compound & symmetry & system & method & remark & result & observed \\
\hline
Ga$_3$N$_8$V$_3$ & Pm, #6 & - & revPBE & - & calculated widest gap in the density of states around E$_F$ 0.669 eV; calculated E$_{LUMO}$ − E$_{HOMO}$ 0.669 eV & - \\
Al$_2$AsP & P$\bar{4}$m2, #115 & neutral Al-on-As antisite defect (Al$_{\mathrm{As}}$), 32-atom simulation cell & HSE06 & - & calculated widest gap in the density of states around E$_F$ 0.638 eV; calculated E$_{LUMO}$ − E$_{HOMO}$ 0.638 eV; total magnetization of the cell 2 μ_B; highest spin moment of any atom 0.175 μ_B & - \\
BaGaGeH & Cm, #8 & neutral Ba vacancy (V$_{\mathrm{Ba}}$), +4.5% biaxial strain in the (11$\bar{2}$0) plane, 32-atom supercell & r2SCAN & - & calculated widest gap in the density of states around E$_F$ 0.207 eV; calculated E$_{LUMO}$ − E$_{HOMO}$ 0.000 eV & - \\
Sc2InN3 & P-3m1 & Al substituting for In, 1 in 6 & PBE & - & calculated widest gap in the density of states around E$_F$ 0.518 eV; calculated E$_{LUMO}$ − E$_{HOMO}$ 0.518 eV & - \\
InGa4P5 & Cm & neutral Ga vacancy (site 3 of 4), 30-atom cell & SCAN & doubtful: the moment doesn't fit the electron count, so bands are partly filled on this k-mesh & calculated widest gap in the density of states around E$_F$ 1.037 eV; calculated E$_{LUMO}$ − E$_{HOMO}$ 0.000 eV & - \\
S$_3$SeSn$_2$ & P$\bar{3}$m1, #164 & - & r2SCAN+D3(BJ) & - & calculated widest gap in the density of states around E$_F$ 1.522 eV; calculated E$_{LUMO}$ − E$_{HOMO}$ 1.522 eV & - \\
GeSi$_9$ & Cm, #8 & neutral Ge-on-Si antisite defect (Ge$_{\mathrm{Si}}$) (site 2 of 9), 30-atom simulation cell & GFN1-xTB (tight binding) & - & calculated widest gap in the density of states around E$_F$ 0.514 eV; calculated E$_{LUMO}$ − E$_{HOMO}$ 0.514 eV & - \\
GaIn$_3$N$_4$ & P3m1, #156 & - & HSE06 & - & calculated widest gap in the density of states around E$_F$ 0.872 eV; calculated E$_{LUMO}$ − E$_{HOMO}$ 0.872 eV & - \\
CuPt-ordered AsGa$_2$P & - & neutral As-on-P antisite defect (As$_{\mathrm{P}}$), 28-atom simulation cell & PBE & - & calculated widest gap in the density of states around E$_F$ 0.400 eV; calculated E$_{LUMO}$ − E$_{HOMO}$ 0.400 eV & undoped GaP0.5As0.5 (alloy, F-43m): band gap 2.05 eV \\
In$_2$SSe & R3m, #160 & neutral S-on-Se antisite defect (S$_{\mathrm{Se}}$), 28-atom simulation cell & PBE+D3(BJ) & - & calculated widest gap in the density of states around E$_F$ 0.551 eV; calculated E$_{LUMO}$ − E$_{HOMO}$ 0.551 eV & - \\
ScSi2TaO8 & I-4m2 & In substituting for Si (site 1 of 2), 1 in 6 & r2SCAN & - & calculated widest gap in the density of states around E$_F$ 3.927 eV; calculated E$_{LUMO}$ − E$_{HOMO}$ 0.000 eV & - \\
C$_2$CdO$_6$Zn & R$\bar{3}$, #148 & neutral O vacancy (V$_{\mathrm{O}}$), 40-atom simulation cell & LDA & - & calculated widest gap in the density of states around E$_F$ 2.905 eV; calculated E$_{LUMO}$ − E$_{HOMO}$ 2.905 eV & - \\
Ba$_2$O$_6$TiZr & Fm$\bar{3}$m, #225 & - & AM05+U & - & calculated widest gap in the density of states around E$_F$ 2.679 eV; calculated E$_{LUMO}$ − E$_{HOMO}$ 2.679 eV & Ba2O6TiZr (alloy, Pm-3m): band gap 3.3 eV (diffuse reflectance) \\
AgBiP$_2$Se$_6$ & R$\bar{3}$, #148 & - & HSE06 & - & calculated widest gap in the density of states around E$_F$ 2.040 eV; calculated E$_{LUMO}$ − E$_{HOMO}$ 2.040 eV & band gap 1.44 eV (single crystal, optical transmission) \\
quartz-type beryllium difluoride & P3$_1$21, #152 & - & HSE06@PBE & - & calculated widest gap in the density of states around E$_F$ 10.47 eV; calculated E$_{LUMO}$ − E$_{HOMO}$ 10.47 eV & - \\
MgS$_4$Te$_2$Zn$_5$ & P3m1, #156 & neutral S vacancy (V$_{\mathrm{S}}$) (site 2 of 4), 36-atom simulation cell & HSE06@PBE & - & calculated widest gap in the density of states around E$_F$ 1.126 eV; calculated E$_{LUMO}$ − E$_{HOMO}$ 1.126 eV & - \\
Al3GaO6 & Cm & - & HSEsol & - & calculated widest gap in the density of states around E$_F$ 5.668 eV; calculated E$_{LUMO}$ − E$_{HOMO}$ 5.668 eV & Al3GaO6 (alloy, R-3c): band gap 7.88 eV (film, XPS energy-loss onset) \\
Bi$_2$MnTe$_4$ & - & two-dimensional (2D) nanosheet & HSE06 & - & calculated widest gap in the density of states around E$_F$ 1.368 eV; calculated E$_{LUMO}$ − E$_{HOMO}$ 1.368 eV; highest spin moment of any atom 4.493 μ_B & - \\
beta-trisilicon tetranitride & - & - & LDA & - & calculated widest gap in the density of states around E$_F$ 4.051 eV; calculated E$_{LUMO}$ − E$_{HOMO}$ 4.051 eV & Si3N4 (amorphous): band gap 5.0 eV (298 K) \\
wurtzite zinc monosulfide & - & Br substituting for S (Br$_{\mathrm{S}}$), doped with 12.5% bromine and biaxially strained by -0.5% in the (0001) plane & PBE & - & calculated widest gap in the density of states around E$_F$ 1.523 eV; calculated E$_{LUMO}$ − E$_{HOMO}$ 0.000 eV & undoped ZnS (2H, P63mc): band gap 3.91 eV (2 K, gap at Gamma) \\
Bi$_2$O$_2$S (bismuth oxysulphide) & I4/mmm, #139 & neutral Bi vacancy (V$_{\mathrm{Bi}}$), 25-atom simulation cell & PBEsol & doubtful: the moment doesn't fit the electron count, so bands are partly filled on this k-mesh & calculated widest gap in the density of states around E$_F$ 1.384 eV; calculated E$_{LUMO}$ − E$_{HOMO}$ 0.000 eV & - \\
BiSb3S2Te4 & Cm & - & PBE+D3(BJ) & - & calculated widest gap in the density of states around E$_F$ 0.424 eV; calculated E$_{LUMO}$ − E$_{HOMO}$ 0.424 eV & - \\
FH$_2$La & P6/mmm, #191 & - & PBE & - & calculated widest gap in the density of states around E$_F$ 2.512 eV; calculated E$_{LUMO}$ − E$_{HOMO}$ 2.512 eV & - \\
As$_2$Ge$_2$Te$_5$ & P$\bar{3}$m1, #164 & neutral Ge vacancy (V$_{\mathrm{Ge}}$), 36-atom simulation cell & rev-vdW-DF2 & - & calculated widest gap in the density of states around E$_F$ 0.509 eV; calculated E$_{LUMO}$ − E$_{HOMO}$ 0.000 eV & - \\